First-principles data

Compound; Symmetry; System; Theory; Remark; Result; experimental value
lacunar spinel Mo4AlS8; #216; -; PBEsol; -; "lattice parameter a 9.665 Å; ρ 4.909 g/cm3; average nearest-neighbor distance ⟨dNN⟩ 2.309 Å"; a = 9.719 Å (diffraction)
FePtNi6; #123; +3% equibiaxial strain in (001); PBEsol; -; "lattice parameter a 3.656 Å; lattice parameter c 6.802 Å; ρ 11.01 g/cm3; average nearest-neighbor distance ⟨dNN⟩ 2.471 Å; minimum distance from Pt to its nearest neighbors 2.551 Å; maximum distance from Pt to its first-shell neighbors 2.585 Å"; -
hcp elemental cadmium; -; -; PBE; -; "lattice parameter a 3.035 Å; lattice parameter c 5.692 Å; ρ 8.220 g/cm3; average nearest-neighbor distance ⟨dNN⟩ 3.035 Å; minimum distance from Cd to its nearest neighbors 3.035 Å; maximum distance from Cd to its first-shell neighbors 3.342 Å"; a = 2.97 Å (hcp), density 8.64 g/cm³ (distorted hcp)
AgIn3; I4/mmm; +1% biaxial strain in the (001) plane; PBEsol; -; "lattice parameter a 4.545 Å; lattice parameter c 8.767 Å; ρ 8.295 g/cm3; average nearest-neighbor distance ⟨dNN⟩ 3.157 Å; minimum distance from Ag to its nearest neighbors 3.157 Å; maximum distance from Ag to its first-shell neighbors 3.214 Å"; -
Ba2RuSnO6; #123; -; PBEsol; -; "lattice parameter a 4.012 Å; lattice parameter c 8.235 Å; ρ 7.398 g/cm3; average nearest-neighbor distance ⟨dNN⟩ 2.174 Å"; -
ordered Hf0.5Zr0.5O2; #7; uniaxial strain ∥ [010]: +1.6%; PBEsol; -; "lattice parameter a 5.006 Å; b lattice parameter 5.321 Å; lattice parameter c 5.037 Å; ρ 8.259 g/cm3; average nearest-neighbor distance ⟨dNN⟩ 2.063 Å; minimum distance from Hf to its nearest neighbors 2.039 Å"; -
cubic potassium hexachlorotellurate(IV); #225; pressurized to 1 GPa; PBEsol; -; "lattice parameter a 9.889 Å; ρ 2.875 g/cm3; average nearest-neighbor distance ⟨dNN⟩ 2.739 Å; minimum distance from Te to its nearest neighbors 2.523 Å; maximum distance from Te to its first-shell neighbors 2.523 Å; volume change -5.560 %"; "K2TeCl6 (K2PtCl6 type (J1_1), Fm-3m) at ambient pressure: a = 10.16 Å; K2TeCl6 (phase not stated) at ambient pressure: density 2.68 g/cm³"
orthorhombic Ti3Sn; -; uniaxial strain ∥ [010]: +1%; r2SCAN; -; "lattice parameter a 5.716 Å; b lattice parameter 10.61 Å; lattice parameter c 4.726 Å; ρ 6.082 g/cm3; average nearest-neighbor distance ⟨dNN⟩ 2.811 Å; minimum distance from Ti to its nearest neighbors 2.761 Å"; "Ti3Sn (Cmcm): a = 5.87, b = 10.37, c = 4.76 Å (93 K, powder X-ray diffraction, on the paper's own axes); unstrained Ti3Sn (P63/mmc): density 6 g/cm³"
Ti4MoN5; #166; -; PBE; -; "lattice parameter a 2.996 Å; lattice parameter c 37.39 Å; ρ 6.125 g/cm3; average nearest-neighbor distance ⟨dNN⟩ 2.122 Å; minimum distance from Ti to its nearest neighbors 2.106 Å; maximum distance from Ti to its first-shell neighbors 2.129 Å"; -
fluorite-type CoSi2; Fm-3m; -; PBEsol; -; "lattice parameter a 5.327 Å; ρ 5.059 g/cm3; average nearest-neighbor distance ⟨dNN⟩ 2.306 Å; minimum distance from Si to its nearest neighbors 2.306 Å; maximum distance from Si to its first-shell neighbors 2.306 Å"; a = 5.35 Å (C1), density 4.98 g/cm³ (C1)
antifluorite dimagnesium plumbide; -; -; PBEsol; -; "lattice parameter a 6.827 Å; ρ 5.339 g/cm3; average nearest-neighbor distance ⟨dNN⟩ 2.956 Å"; a = 6.84 Å (fluorite type), density 5.1 g/cm³ (antifluorite)
hafnium germanate (HfGeO4); #115; -; PBE; -; "lattice parameter a 3.463 Å; lattice parameter c 5.448 Å; ρ 8.009 g/cm3; average nearest-neighbor distance ⟨dNN⟩ 1.964 Å"; -
SrCaSn2O6; #123; -; PBE; -; "lattice parameter a 4.086 Å; lattice parameter c 8.170 Å; ρ 5.614 g/cm3; average nearest-neighbor distance ⟨dNN⟩ 2.206 Å"; -
Ni4SiGe3; Pmn21; -1.5% uniaxial strain along [001]; r2SCAN; -; "lattice parameter a 3.422 Å; b lattice parameter 10.62 Å; lattice parameter c 5.663 Å; ρ 7.755 g/cm3; average nearest-neighbor distance ⟨dNN⟩ 2.307 Å; minimum distance from Si to its nearest neighbors 2.258 Å"; -
TaW2; #69; uniaxial strain ∥ [010]: +1.5%; PBE; -; "lattice parameter a 3.202 Å; b lattice parameter 4.650 Å; lattice parameter c 13.56 Å; ρ 18.05 g/cm3; average nearest-neighbor distance ⟨dNN⟩ 2.743 Å; minimum distance from Ta to its nearest neighbors 2.796 Å"; -
YSc2In2N5; #107; -; PBEsol; -; "lattice parameter a 3.277 Å; lattice parameter c 23.16 Å; ρ 6.388 g/cm3; average nearest-neighbor distance ⟨dNN⟩ 2.255 Å"; -
HfSnO4; #65; +0.8% equibiaxial strain in (010); PBEsol; -; "lattice parameter a 6.828 Å; b lattice parameter 6.808 Å; lattice parameter c 3.220 Å; ρ 8.014 g/cm3; average nearest-neighbor distance ⟨dNN⟩ 2.081 Å; minimum distance from Sn to its nearest neighbors 2.085 Å"; -
indium gallium zinc oxide (InGaZnO4); #160; +2.4% equibiaxial strain in (0001); PBEsol; -; "lattice parameter a 3.397 Å; lattice parameter c 25.20 Å; ρ 6.210 g/cm3; average nearest-neighbor distance ⟨dNN⟩ 1.990 Å; minimum distance from Zn to its nearest neighbors 1.977 Å; maximum distance from Zn to its first-shell neighbors 2.021 Å"; InGaZnO4 (R-3m): density 6.1 g/cm³ (single crystal, epitaxial film, X-ray reflectivity)
GeSiO4; F-43m; -; PBEsol; -; "lattice parameter a 7.684 Å; ρ 2.412 g/cm3; average nearest-neighbor distance ⟨dNN⟩ 1.628 Å"; -
Hf3Nb3C2N4; #12; -; r2SCAN; -; "lattice parameter a 16.51 Å; b lattice parameter 3.176 Å; lattice parameter c 5.510 Å; ρ 10.90 g/cm3; average nearest-neighbor distance ⟨dNN⟩ 2.221 Å; angle between the a and c axes of the conventional cell 109.5 degrees"; -
ordered Si0.5Ge0.5; #156; -; PBEsol; -; "lattice parameter a 3.920 Å; lattice parameter c 12.88 Å; ρ 3.904 g/cm3; average nearest-neighbor distance ⟨dNN⟩ 2.398 Å; minimum distance from Si to any other atom 2.383 Å"; -
VMo3Ge4Si4; Imm2; -; PBE; -; "lattice parameter a 4.611 Å; b lattice parameter 9.224 Å; lattice parameter c 8.086 Å; ρ 7.162 g/cm3; average nearest-neighbor distance ⟨dNN⟩ 2.624 Å; minimum distance from Si to its nearest neighbors 2.610 Å"; -
GaAlO3; #8; pressurized to 6 GPa; PBEsol; -; "lattice parameter a 11.86 Å; b lattice parameter 2.956 Å; lattice parameter c 5.697 Å; ρ 4.958 g/cm3; average nearest-neighbor distance ⟨dNN⟩ 1.813 Å; minimum distance from Ga to its nearest neighbors 1.805 Å"; -
Al5InP4As2; #8; -; PBEsol; -; "lattice parameter a 14.69 Å; b lattice parameter 3.957 Å; lattice parameter c 9.435 Å; ρ 3.292 g/cm3; average nearest-neighbor distance ⟨dNN⟩ 2.399 Å; angle between the a and c axes of the conventional cell 105.6 degrees"; -
Ag3Cu2NiSn2; Pm; -1.5% biaxial strain in the (001) plane; PBE; -; "lattice parameter a 4.962 Å; b lattice parameter 4.497 Å; lattice parameter c 5.955 Å; ρ 9.334 g/cm3; average nearest-neighbor distance ⟨dNN⟩ 2.746 Å; minimum distance from Cu to its nearest neighbors 2.691 Å"; -
LiMgF2; #123; pressurized to 10 GPa; PBEsol; -; "lattice parameter a 3.842 Å; lattice parameter c 3.074 Å; ρ 2.534 g/cm3; average nearest-neighbor distance ⟨dNN⟩ 2.056 Å; mean distance between the fluorine site and the 2 closest atoms 1.921 Å"; -
Pt3Zn3Sn2; #25; uniaxial strain ∥ [100]: -1%; r2SCAN; -; "lattice parameter a 4.759 Å; b lattice parameter 6.035 Å; lattice parameter c 4.641 Å; ρ 12.69 g/cm3; average nearest-neighbor distance ⟨dNN⟩ 2.654 Å; minimum distance from Sn to its nearest neighbors 2.688 Å"; -
Pb2FeNbO6; P4/mmm; +1.6% uniaxial strain along [001]; PBEsol; -; "lattice parameter a 3.941 Å; lattice parameter c 8.047 Å; ρ 8.760 g/cm3; average nearest-neighbor distance ⟨dNN⟩ 2.106 Å; minimum distance from O to its nearest neighbors 1.970 Å; maximum distance from O to its first-shell neighbors 2.042 Å"; unstrained PbNb0.5Fe0.5O3 (alloy, rhombohedral perovskite, R3m): density 8.47 g/cm³ (ceramic, 298 K, X-ray density, X-ray diffraction)
Sr2TiMnO6; #123; -; PBEsol; not the ground state; "lattice parameter a 3.857 Å; lattice parameter c 7.654 Å; ρ 5.454 g/cm3; average nearest-neighbor distance ⟨dNN⟩ 2.062 Å; minimum distance from O to its nearest neighbors 1.870 Å; maximum distance from O to its first-shell neighbors 1.957 Å"; -
Pb2ZrSnO6; #107; -; PBE; -; "lattice parameter a 5.888 Å; lattice parameter c 8.403 Å; ρ 8.211 g/cm3; average nearest-neighbor distance ⟨dNN⟩ 2.163 Å; minimum distance from Pb to its nearest neighbors 2.607 Å; maximum distance from Pb to its first-shell neighbors 2.607 Å"; -
NbMoCN; #156; uniaxial strain ∥ [1-100]: +3%; PBEsol; -; "lattice parameter a 2.963 Å; lattice parameter c 5.719 Å; ρ 8.377 g/cm3; average nearest-neighbor distance ⟨dNN⟩ 2.195 Å; minimum distance from Nb to its nearest neighbors 2.216 Å; maximum distance from Nb to its first-shell neighbors 2.259 Å"; -
NiAs-type MoN; P63/mmc; -0.5% uniaxial strain along [0001]; PBEsol; -; "lattice parameter a 2.901 Å; lattice parameter c 5.408 Å; ρ 9.262 g/cm3; average nearest-neighbor distance ⟨dNN⟩ 2.153 Å; minimum distance from N to its nearest neighbors 2.153 Å; maximum distance from N to its first-shell neighbors 2.153 Å"; unstrained MoN (hexagonal): density 9.2 g/cm³ (298 K)